r2SCAN gives the (11-20) surface of ScZrSnC [P-6m2] (5.0 Å film) a density of states within about 0.2 eV of the Fermi energy of 0.667 states/eV per atom.
r2SCAN predicts that Pt$_3$Co [Pmmm] has a density of states within about 0.2 eV of the Fermi energy of 0.943 states/eV per atom, a mean Fermi velocity ⟨v$_F$⟩ of 3.783 10⁵ m/s, an electron spin polarization in an energy window around E$_F$ of -29.46 % and a maximum atom-resolved spin moment of 2.251 μ_B. Experimentally, Pt3Co (Pm-3m) has an ordered moment of 1.64 μB (for Co, polarized neutron diffraction).
r2SCAN+SOC predicts that AgPdSr$_2$(010) [P2$_1$/m] (6.9 Å slab) has a density of states within about 0.2 eV of the Fermi energy of 0.636 states/eV per atom.
PBEsol gives ordered Mg$_{0.5}$Zn$_{0.5}$La(110) [Fm$\bar{3}$m] (5.4 Å slab) a density of states within about 0.2 eV of the Fermi energy of 1.593 states/eV per atom.
vdW-DF3-opt2 predicts that the (100) surface of CaPt2Ga2 [P4/nmm] (6.1 Å film) has a density of states within about 0.2 eV of the Fermi energy of 0.308 states/eV per atom.
mBEEF predicts that InPt$_4$(100) [I4/m] (6.3 Å slab) (remark: doubtful) has a density of states within about 0.2 eV of the Fermi energy of 0.975 states/eV per atom.
rVV10 predicts that ZnCoZr(10$\bar{1}$0) [P$\bar{6}$2m] (5.9 Å slab) has a density of states within about 0.2 eV of the Fermi energy of 0.895 states/eV per atom.
HSE06 gives a film, in (10$\bar{1}$0) orientation, of Cu$_2$LaMg (about 8 Å thick, with gold in place of the outermost copper) a density of states within about 0.2 eV of the Fermi energy of 0.523 states/eV per atom.
PBEsol gives Ga$_3$Ni$_2$Ca$_2$(100) [C2/m] (8.9 Å slab) a density of states within about 0.2 eV of the Fermi energy of 0.662 states/eV per atom.
HSE06 predicts that CoRh$_2$(10$\bar{1}$0) [P$\bar{3}$m1] (6.8 Å slab) has a density of states within about 0.2 eV of the Fermi energy of 0.484 states/eV per atom, an electron spin polarization in an energy window around E$_F$ of -38.38 % and a maximum atom-resolved spin moment of 2.339 μ_B.
BEEF-vdW gives Al$_5$Sc$_4$Ba [P4/mmm] a density of states within about 0.2 eV of the Fermi energy of 0.554 states/eV per atom.
HSE03 predicts that PtCo$_2$(100) [Pnma] (10.3 Å slab) (remark: doubtful: the cells may be in different spin or electronic states, so their differences needn't come from the stated change) has a density of states within about 0.2 eV of the Fermi energy of 0.328 states/eV per atom, an electron spin polarization in an energy window around E$_F$ of -13.86 % and a maximum atom-resolved spin moment of 2.371 μ_B.
HSE03 predicts that ordered Ta$_{1.5}$Nb$_{1.5}$Pt(10$\bar{1}$0) [R32] (6.3 Å slab) has a density of states within about 0.2 eV of the Fermi energy of 0.815 states/eV per atom.
LDA gives a (0001) film of Mg4PdAu2 (about 15 Å thick (on the ordered crystal's own axes)) a density of states within about 0.2 eV of the Fermi energy of 0.369 states/eV per atom.
LDA predicts that Zn$_6$Au$_2$Pd(001) [C2/m] (7.8 Å slab) has a density of states within about 0.2 eV of the Fermi energy of 0.303 states/eV per atom.
PBEsol gives Mo$_6$TaTi$_2$(001) [C2/m] (8.2 Å slab) a density of states within about 0.2 eV of the Fermi energy of 1.037 states/eV per atom.